DFT results

We ran vdW-DF-cx on a sheet of TaMoS4 (space group Pmma) (2 layers) and found that its computed band-gap energy is 0.0 eV.

When AsP<sub>2</sub>Se<sub>6</sub>Sn<sub>6</sub> (space group C2/m) is calculated with r2SCAN+D3(BJ), the computed band-gap energy is 0.0 eV.

When IrNi<sub>2</sub>V<sub>3</sub> (space group C2/m) is calculated with PBEsol, the computed band-gap energy is 0.0 eV.

When Zr3TiRh4 (space group P4/mmm) is calculated with r2SCAN+SOC, the computed band-gap energy is 0.0 eV.

We ran HSE06 on GaLi<sub>2</sub>Rh (space group F-43m) and found that its computed band-gap energy is 0.0 eV.

When the (10-10) surface of Ru4Pt (space group P63/mmc) (9.4 Å film) is calculated with r2SCAN, the computed band-gap energy is 0.0 eV.

When a (11-20) slab of CuLa<sub>2</sub>NiO<sub>6</sub> (space group R-3) (10.9 Å slab) is calculated with HSE06, the computed band-gap energy is 0.0 eV.

When a two-dimensional crystal of HSe<sub>2</sub>Ta (space group R3m) (1 monolayer) is calculated with LDA, the computed band-gap energy is 2.4 eV.

We ran PBEsol on a (11-20) slab of Ga<sub>4</sub>MgYb (space group P-6m2) (10.9 Å slab) and found that its computed band-gap energy is 0.0 eV.

We ran HSE12s on a (100) slab of Au<sub>2</sub>Pd<sub>8</sub>Te (space group C2/m) (20.6 Å slab) and found that its computed band-gap energy is 0.0 eV.

We ran r2SCAN on BaMg<sub>3</sub> (space group P6<sub>3</sub>/mmc) and found that its computed band-gap energy is 0.0 eV.

When YHf4Co5 (space group P4/mmm) is calculated with HSE06, the computed band-gap energy is 0.0 eV.

We ran r2SCAN on a film with its surfaces parallel to the (100) planes of Ni<sub>3</sub>Pt<sub>4</sub>W<sub>2</sub> (≈8-Å-thick layer with the outermost Ni substituted by Cu, indices in the ordered crystal's lattice basis) and found that its computed band-gap energy is 0.0 eV.

When cubic rhenium trioxide (space group Pm-3m) is calculated with PBEsol+U, the computed band-gap energy is 0.0 eV. Measurements on it find a band gap of 0 eV (a metal, no gap).

We ran r2SCAN+D3(BJ)-ATM on a sheet of Hf3Ti2Se10 (space group C2/m) (2 layers) and found that its computed band-gap energy is 0.2 eV.

When GaGeSe (space group R-3m) is calculated with SCAN+rVV10, the computed band-gap energy is 0.6 eV.

We ran LDA on a (110) film of ScSbSe (about 11 Å thick (on the ordered crystal's own axes), with In for the outermost Sc) and found that its computed band-gap energy is 0.0 eV.

When RbKCdSn (space group Amm2) is calculated with SOGGA (remark: doubtful: the gap is so narrow that the bands may be crossed or inverted), the computed band-gap energy is 0.1 eV.

We ran PBEsol+SOC on Co<sub>3</sub>Fe (space group R-3m) and found that its computed band-gap energy is 0.0 eV.

When a (11-20) slab of ordered Sr<sub>0.5</sub>Ca<sub>0.5</sub>CuAs (space group P-3m1) (4.2 Å slab) is calculated with r2SCAN, the computed band-gap energy is 1.0 eV.

We ran r2SCAN on IrB3 (space group P-6m2) and found that its computed band-gap energy is 0.0 eV.

We ran HSE06 on a (110) film of Ag3Al7 (about 12 Å thick ({551} on the underlying cubic axes), with Co for the outermost Al) and found that its computed band-gap energy is 0.0 eV.

When Cu<sub>3</sub>S<sub>2</sub>Se<sub>2</sub>V (space group Cmm2) is calculated with SCAN0, the computed band-gap energy is 2.7 eV.

We ran HSE12+SOC on a sheet of HgPF6Br (space group P1) (2 layers) and found that its computed band-gap energy is 1.5 eV.